crystal	space group	case	method	remark	result	experiment
tetragonal MgBe8Cd7Ge16P32	I-4	-	r²SCANh	-	magnetic moment per atom 0.00 Bohr magnetons per atom	-
tetragonal ZrNbGa	I4/mmm	-	DFT (r2SCAN)	-	volume per atom 18.9 Å³ per atom	-
cubic LiCu2Si	Fm-3m	-	DFT (r2SCAN)	-	K0 117 GPa	-
orthorhombic Hf24CrSi15	Imm2	(110) face	DFT (r2SCAN)	-	surface energy σ 2.19 J m-2	-
chalcopyrite cadmium silicon phosphide	-	-	DFT (r2SCAN)	-	elastic shear modulus 43 GPa; tensile modulus 110 GPa	-
trigonal PmTiNbO6	P312	-	hybrid DFT (HSE06)	4f levels left out	calculated VBM–CBM gap 5.09 eV	-
Ag2In2Te3Se	C2	-	r²SCAN+rVV10	-	volumetric mass density 5.90 g/cm3; energy above the lowest-energy combination of other phases 6 meV/atom; cohesive energy 3.09 eV atom⁻¹	-
cubic La3MgN	Pm-3m	(111) face	DFT (PBEsol)	-	surface energy σ 0.93 J m-2	-
monoclinic BaSr7Mn4Ge8O4S24	Cm	-	DFT (r2SCAN)	-	volume per atom 23.9 Å³ per atom	-
cubic W7Mo	Im-3m	(110) face	DFT (r2SCAN)	-	surface energy σ 3.47 J m-2	-
monoclinic RbNaTiO3	C2/c	-	derived from HSE06, and from the study of self-trapping (r²SCAN, with the carrier's self-interaction removed), with any spin-orbit correction	-	calculated electron polaron level relative to the valence band maximum, with any spin-orbit correction to Eg 3.76 eV	-
monoclinic Ag2HgSnTe3S	Cm	(001) face	r²SCAN+rVV10	may be polar	surface energy σ 0.65 J m-2	-
monoclinic Ca2NiTeO6	P2_1/c	-	r²SCAN+U	-	max. atomic moment 1.71 μB; saturation magnetisation μ_0M_s 0.00 T; energy advantage of parallel spin alignment over the best alternative arrangement -5 meV per magnetic atom	-
cubic FePd7	Fm-3m	(111) face	DFT (r2SCAN)	-	r2SCAN E_ads(CH4, molecular) -0.10 eV	-
triclinic Hf3ZrO8	P-1	-	DFT (r2SCAN)	-	volume per atom 11.6 Å³ per atom	-
monoclinic RuAsSe	P2_1/c	(100) face	DFT (r2SCAN)	-	surface energy σ 1.03 J m-2	-
cubic MgCuIn	F-43m	-	r²SCAN+rVV10	-	magnetic moment per atom 0.00 Bohr magnetons per atom	-
monoclinic LuWO4	P2/c	-	r²SCAN+U+rVV10	-	magnetic moment per atom 0.00 Bohr magnetons per atom	-
Co3CuN	Pm-3m	(211) surface	DFT (r2SCAN)	-	surface energy σ 2.11 J m-2	-
half-Heusler LiMgSb	F-43m	-	hybrid DFT (HSE06)	-	volume per atom 24.3 Å³ per atom	-
rhombohedral Sr3MoO6	R-3	-	hybrid DFT (HSE06)	-	volume per atom 15.8 Å³ per atom	-
kesterite-type CZTSe	-	-	DFT (r2SCAN)	-	volume per atom 23.1 Å³ per atom	Cu2ZnSnSe4 (I-42m): volume 22.93 Å³/atom (diffraction)
orthorhombic Ca3Ni14Si	Cmmm	H in an interstitial position	DFT (r2SCAN)	-	H–host binding energy for a single guest atom 0.26 eV; partial atomic volume of a single added H atom 3.0 Å³; Δμ_tot of the cell upon incorporation of a single H atom -0.52 μB	-
triclinic Na6ScTa3Si6O24	P1	-	r²SCAN+rVV10	-	ΔEf -2.95 eV atom⁻¹	-
cubic RhIr7	Fm-3m	-	DFT (r2SCAN)	-	volume per atom 14.2 Å³ per atom	-
cubic MgZn3S4	P-43m	-	DD-r²SCANH with spin-orbit coupling	-	lowest direct band-to-band transition energy minus band gap in DD-r2SCANH 0.00 eV	-
orthorhombic Li32RuTa31O64	Amm2	-	DFT (r2SCAN)	-	calculated VBM–CBM gap 0.54 eV	-
triclinic Bi24RuSb7S48	P1	-	r²SCAN+rVV10	the magnetic order is undecided	magnetic moment per atom 0.01 Bohr magnetons per atom	-
AgCd	Pm-3m	-	DFT (r2SCAN)	-	ΔEf -0.07 eV atom⁻¹	formation enthalpy -10.9 kJ/mol (298 K)
monoclinic Pb3(BO3)2	C2/m	-	HSE06+D3	-	calculated VBM–CBM gap 3.81 eV	-
PtSi15C16	I-42m	-	DFT (r2SCAN)	-	K0 224 GPa	-
orthorhombic Ta8Pd40Au16Si	Pmmm	treated as non-magnetic	DFT (r2SCAN)	-	ΔEf -0.29 eV atom⁻¹	-